Calculated properties

In experiments on TiS2 (C2/m), the volume is 39.12 Å³/atom (diffraction). According to DFT-PBEsol, spinel TiS₂ has a volume of 18.5 Å³ per atom. According to DFT-r2SCAN, Na2SiN2 (C2/m) has a volume of 15.5 Å³ per atom. According to AM05, YAu₂Ga₃ (P6/mmm) has a volume of 18.4 Å³ per atom. According to r2SCAN+SOC, Hf₂ZrRh (P4/mmm) (-0.8% uniaxial strain along [110]) has a volume of 19.7 Å³ per atom. According to DFT-PBEsol, CdSnGe₂As₄ (I4̄) has a volume of 26.3 Å³ per atom. According to rev-vdW-DF2, GaAsSiTe (P3m1) has a volume of 26.3 Å³ per atom. In the lab, unstrained FePt (P4/mmm) shows a volume of 13.80 Å³/atom (diffraction). At the r2SCAN-L level, L10 FePt (+2% uniaxial strain along [100]) shows a volume of 14.1 Å³ per atom. According to DFT-HSE06, FeRhPt4 (Amm2) (remark: doubtful) has a volume of 14.7 Å³ per atom. At the DFT-PBEsol level, In₂Ga₂As₃Sb (P3m1) (at 1.5 GPa) shows a volume of 26.2 Å³ per atom. According to DFT-HSE06, Hf₄W (I4/m) has a volume of 21.4 Å³ per atom. According to DFT (LDA), Zr2GaC (R-3m) has a volume of 16.0 Å³ per atom. According to PET-OMAD-S (machine-learned potential), rock salt InSe has a volume of 24.5 Å³ per atom. According to DFT-PBEsol, Sr5Se4Te (Immm) has a volume of 31.0 Å³ per atom. At the PBEsol+D3(BJ) level, SrCaNH (R3m) shows a volume of 16.6 Å³ per atom. In experiments on unstrained NbSe2 (P63/mmc), the volume is 21.44 Å³/atom (diffraction). At the r2SCAN+rVV10 level, 2H-NbSe2 (P63/mmc) (+1.5% biaxial strain in the (0001) plane) shows a volume of 23.2 Å³ per atom. At the MS2 level, HfRu₂Ge (P4/mmm) shows a volume of 14.9 Å³ per atom.